* w-boron nitride [P63mc]: LAK (remark: without LO-TO splitting) highest zone-center phonon 1148 cm-1 [experiment: BN (hexagonal, P63/mmc): highest zone-centre phonon 1370 cm⁻¹ (Lorentz oscillator parameters from literature infrared data)]